Computed values

Compound  Symmetry  System  Functional  Atomic volume [A^3/atom]  expt.
wurtzite ZnO  -  (0001)-plane biaxial strain: -1%  PET-OMAD-S (machine-learned potential)  12  unstrained ZnO (P63mc): volume 11.90 Å³/atom (293 K, diffraction)
rock-salt CuBr  -  -  PBEsol  18  CuBr (F-43m): volume 23.03 Å³/atom (diffraction)
Mg2AgPdSb2  P-4m2  -  PET-OMAD-S (machine-learned potential)  21  -
alpha-Hf  -  at 6 gigapascals  PBEsol  21  Hf (P63/mmc) at ambient pressure: volume 22.38 Å³/atom (diffraction)
cubic CdF₂  -  at 12 gigapascals  PET-OMAD-S+D3(BJ) (machine-learned potential)  12  CdF2 (Fm-3m) at ambient pressure: volume 13.03 Å³/atom (diffraction)
rock-salt CsF  Fm3̄m  -  r2SCAN  27  volume 27.11 Å³/atom (diffraction)
LuIn3  Pm-3m  -  r2SCAN  24  volume 23.59 Å³/atom (diffraction)
trigonal TiW₂  P3̄m1  -  PET-OMat-S (machine-learned potential)  16  -
greenockite (CdS)  -  at 3 gigapascals  LDA  23  CdS (P63mc) at ambient pressure: volume 25.12 Å³/atom (diffraction)
hexagonal Mo₃ZrN₄  P6̄m2  -  PBEsol  10  -
CuAu-ordered InGaP₂  -  -  GFN1-xTB (tight binding)  24  -
face-centered cubic Al  -  -  EAM (force field)  17  volume 16.41 Å³/atom (diffraction)